Computed values

LaSc2AlO6 [R3, rhombohedral]
functional: SevenNet-l3i5+D3(BJ) (machine-learned potential)
elastic constant C44: 68.13 GPa
isotropic Poisson ratio (VRH): 0.294
polycrystalline P-wave velocity: 7.328 km/s
polycrystalline shear wave velocity: 3.955 km/s
Debye temperature from elastic wave velocities: 581.4 K

Ga7N3As4 [R3, rhombohedral]
functional: PET-OMAD-S (machine-learned potential)
elastic constant C44: 48.22 GPa
isotropic Poisson ratio (VRH): 0.262
Vickers hardness predicted by an empirical model: 8.404 GPa
polycrystalline P-wave velocity: 5.443 km/s
polycrystalline shear wave velocity: 3.092 km/s
Debye temperature from elastic wave velocities: 398.7 K

Ti2Ta5 [I4/mmm, tetragonal]
functional: SevenNet-l3i5 (machine-learned potential)
elastic constant C44: 18.47 GPa
isotropic Poisson ratio (VRH): 0.434
polycrystalline P-wave velocity: 3.613 km/s
polycrystalline shear wave velocity: 1.232 km/s
Debye temperature from elastic wave velocities: 159.5 K

geikielite (MgTiO3) [R-3]
functional: GGA-PBEsol
elastic constant C44: 80.42 GPa
isotropic Poisson ratio (VRH): 0.281
polycrystalline P-wave velocity: 8.637 km/s
polycrystalline shear wave velocity: 4.770 km/s
Debye temperature from elastic wave velocities: 729.5 K
experimental value: longitudinal speed of sound = 8.38 km/s (ilmenite structure, polycrystal), transverse speed of sound = 4.49 km/s (ilmenite structure, polycrystal), Debye temperature = 687 K (from elastic constants, from the density and sound velocities measured by Liebermann)

Mg4AuZn3 [R-3m, rhombohedral]
functional: PET-MAD-S 1.6 (machine-learned potential)
elastic constant C44: 23.19 GPa
isotropic Poisson ratio (VRH): 0.307
polycrystalline P-wave velocity: 3.937 km/s
polycrystalline shear wave velocity: 2.077 km/s
Debye temperature from elastic wave velocities: 267.4 K

MgZr2In [I4/mmm, tetragonal]
functional: PET-OMat-S (machine-learned potential)
elastic constant C44: 70.29 GPa
isotropic Poisson ratio (VRH): 0.316
polycrystalline P-wave velocity: 4.398 km/s
polycrystalline shear wave velocity: 2.279 km/s
Debye temperature from elastic wave velocities: 271.5 K

Sc4RuPd3 [P4/mmm]
functional: SevenNet-0 (machine-learned potential)
elastic constant C44: 17.74 GPa
isotropic Poisson ratio (VRH): 0.440
polycrystalline P-wave velocity: 4.558 km/s
polycrystalline shear wave velocity: 1.496 km/s
Debye temperature from elastic wave velocities: 194.0 K

TiHfNbC3 [I4mm, tetragonal]
functional: PET-OMAD-S (machine-learned potential)
elastic constant C44: 136.8 GPa
isotropic Poisson ratio (VRH): 0.228
polycrystalline P-wave velocity: 7.329 km/s
polycrystalline shear wave velocity: 4.350 km/s
Debye temperature from elastic wave velocities: 643.1 K